GGA-PBEsol run on orthorhombic Pd2Co5NiGe4 (space group Fmm2) finished: enthalpy of formation = -0.2 eV per atom
PET-OMat-S (machine-learned potential) run on MgLu2SiO6 (space group R-3) (remark: without LO-TO splitting) finished: highest optical phonon frequency at Γ = 737 cm-1
r²SCAN run on CaS3 (space group Aea2) finished: volume per atom = 22 Å3/atom
r²SCAN+D3(BJ)+SOC run on trigonal Zr3S3Se2Te (space group P3m1), (0001)-plane biaxial strain: -2.4% finished: volume per atom = 24 Å3/atom
GGA-PBEsol run on rhombohedral In2Ga3As2Sb3 (space group R3m) finished: VRH shear modulus G = 26.78 GPa, Hill-averaged Young's modulus = 68.53 GPa, elastic modulus C11 = 89.82 GPa, elastic modulus C12 = 34.58 GPa, elastic modulus C13 = 28.80 GPa, elastic modulus C33 = 102.8 GPa
N12 run on rhombohedral Mg3ZnS2Te2 (space group R3m) (remark: doubtful: it includes the strain energy of another functional's geometry) finished: enthalpy of formation = -0.8 eV per atom
PET-OMat-S (machine-learned potential) run on cubic TaIrSi (space group F-43m) finished: bulk elastic modulus = 205 GPa
MACE-MPA-0 (machine-learned potential) run on Ba2FeAg (space group R3m) finished: VRH shear modulus G = 6.93 GPa, Hill-averaged Young's modulus = 17.75 GPa, elastic modulus C11 = 39.05 GPa, elastic modulus C12 = 14.36 GPa, elastic modulus C13 = 5.09 GPa, elastic modulus C33 = 13.74 GPa
HSE06 run on monoclinic In3GaP3As (space group Pm), (001) plane strained biaxially by -2.25%, remaining dimensions unchanged finished: average nearest-neighbour interatomic distance = 2.442 Å, minimum first-shell coordination distance d_min of In = 2.504 Å, longest In–neighbour distance in the first coordination sphere = 2.604 Å
SG4 run on hexagonal CaZnPb (space group P63mc), at p = 0.5 GPa finished: volume per atom = 24 Å3/atom
HSE06 run on trigonal Ga2AlN3 (space group P3m1), at p = 10 GPa finished: theoretical E_g = 4.0 eV; vs expt.: Ga2AlN3 (alloy, P63mc): band gap = 4.09 eV (film, photoluminescence peak)
GGA-PBEsol run on triclinic CuHg2AlTeS3 (space group P1) (remark: without LO-TO splitting) finished: highest optical phonon frequency at Γ = 416 cm-1